Computed values

Compound  Symmetry  Case  lab value  Method  Remark  Theoretical band gap [eV]
PdKO6Br  P312  -  -  DD-RSH-CAM  -  4.89
Ruddlesden-Popper Sr2TiO4  I4/mmm  +2.4% shear strain between [110] and [001]  unstrained Sr2TiO4 (I4/mmm): band gap = 3.5 eV (powder, UV-Vis against BaSO4)  vdW-DF-cx  -  1.99
hafnium tantalum gallium carbide HfTaGaC  P-3m1  -  -  SCAN  -  0.00
BaSb2As2O11  R-3m  -  -  r²SCAN  doubtful: two programs disagree under PBEsol  1.85
Al3Ga4PAs6  R3m  -1.5% uniaxial deformation along [0001]  -  r²SCAN  -  1.38
calcium manganese phosphide CaMn2P2  P-3m1  -  -  HISS  doubtful  0.53
calcium bismuth zirconium oxide CaBi2ZrO6  R3  under 1.5 GPa pressure  -  r²SCAN  -  3.60
Ga2Ag2S3Te  C2  -1.5% (001) biaxial strain  -  DD-RSH-CAM  -  2.34
titanium vanadium silicide Ti2VSi3  Amm2  +1.6% (100) biaxial strain  -  TPSS  -  0.00
Li2CsCl2I  P2_1/m  -  -  GGA-PBEsol  -  4.75
KOsF6  R-3m  -  -  GGA-PBEsol  -  1.18
sulphur (S)  P3_221  -  S (Fddd): band gap = 2.6 eV (300 K)  DSH  doubtful: the cells may differ in a second way, such as a distortion that only some of them made, so their differences needn't come from the stated change  4.18
MgCd3SeTeS2  Amm2  -  -  GW (G0W0@PBEsol)  -  1.59
strontium iron cobalt phosphide SrFeCoP2  I-4m2  -  -  HSE12s  -  0.00
magnesium tin nitride (MgSnN2)  Cm  -  MgSnN2 (alloy, Fm-3m): band gap = 2.3 eV  HSE  -  1.68
GeSb2S4  R-3m  -  -  HSE  -  0.78